monoclinic ordered CuCNTe₀.₅S₀.₅ (Pm)
functional: DFT-r2SCAN
volume: 20.0 Å³/atom

tetragonal ordered W₀.₅Mo₀.₅Si (P4mm)
functional: PET-OMat-S (machine-learned potential)
volume: 14.2 Å³/atom

δ-tungsten monocarbide
functional: DFT-r2SCAN
volume: 10.4 Å³/atom
experiment: volume 10.38 Å³/atom (300 K, diffraction)

tetragonal Ta₅Ti₂ (I4/mmm)
functional: DFT-r2SCAN
volume: 17.8 Å³/atom

tetragonal ordered CdS₀.₅Se₀.₅ (I-42d)
functional: DFT-HSE06
volume: 27.2 Å³/atom

hexagonal Y₂Mg₆Ca (P6/mmm)
functional: DFT-PBEsol
volume: 26.2 Å³/atom

monoclinic V₂Y₂O₇ (C2/m)
functional: DFT-PBEsol
volume: 14.2 Å³/atom

orthorhombic Ni₄GdSi (Cmmm)
functional: MACE-MPA-0 (machine-learned potential)
volume: 13.8 Å³/atom